Simulation summary

Ga4NP2Sb in Pm was studied in PBEsol, where its V/N equals 19.5 Å³ per atom.

Within HISS, HfPbRh in Pnma is found to have a V/N of 19.9 Å³ per atom.

Within PBEsol, Co2Cu3NiSn2 in Pm (-0.5% strain applied along the [001] axis) is found to have a V/N of 13.0 Å³ per atom.

Within MACE-MPA-0 (machine-learned potential), Al4Co2Cu in R-3m is found to have a V/N of 13.1 Å³ per atom.

Zr2Nb2AlGa in P4mm was studied in PBEsol, where its V/N equals 18.7 Å³ per atom.

Within rVV10, MoNbTe6Ti in P3m1 is found to have a V/N of 27.5 Å³ per atom.

MgHg3S2Se2 in R3m was studied in PBEsol+D3(BJ), where its V/N equals 26.0 Å³ per atom.

C12H4I4O2S4 in P-1 (pressurized to 4.5 GPa) was studied in PET-MAD-S 1.6+D3(BJ) (machine-learned potential), where its V/N equals 14.2 Å³ per atom. When C12H4I4O2S4 (P-1) at ambient pressure is measured, the volume is 17.76 Å³/atom (300 K, diffraction).

As2CaCu2Sr in P-3m1 (-0.75% strain applied along the [0001] axis) was studied in PBEsol, where its V/N equals 20.3 Å³ per atom.

Within r2SCAN, AsIrZr in P-43m is found to have a V/N of 20.1 Å³ per atom.

Al3Co4Zn in P4/mmm was studied in LDA, where its V/N equals 10.9 Å³ per atom.

Within PBEsol, CuIn9Ni5 in P31m is found to have a V/N of 17.5 Å³ per atom.